Computed values

Crystal, Space group, Case, Functional, Volume [Å³/atom], experiment
Na₂AgI₃, No. 164, (0001) plane strained biaxially by +1.6%, LDA, 29.4, -
Al₂Ga₄P₃As₃, No. 1, -1% [010] uniaxial strain, PBEsol, 21.3, -
NiAs-type TiAs, P63/mmc, +0.8% biaxial strain in the (0001) plane, PET-MAD-S 1.6 (machine-learned potential), 17.9, -
InBr, No. 63, at p = 3 GPa, r2SCAN, 28.9, InBr (Cmcm) at ambient pressure: volume = 32.67 Å³/atom (diffraction)
ordered In₀.₅Ga₀.₂₅Al₀.₂₅Sb, No. 42, -, MACE-MPA-0+D3(BJ) (machine-learned potential), 31.6, -
FeNiB, Fmmm, -, PBE, 8.9, -
ordered Ga₀.₅Al₀.₅N, No. 156, (0001) plane strained biaxially by -3%, PBEsol, 10.4, -
ordered CdS₀.₄Se₀.₂Te₀.₄, No. 160, -0.75% [0001] uniaxial strain, LDA, 28.1, -
LiW₃S₆, No. 164, -, PBE+D3(BJ), 16.1, -
NaCdP, P63mc, -, PBE, 25.6, -
GeC5, P3m1, +2.4% biaxial strain in the (0001) plane, r2SCAN, 8.1, -
Rb2YAuCl6, Fm-3m, -, PBE, 31.1, -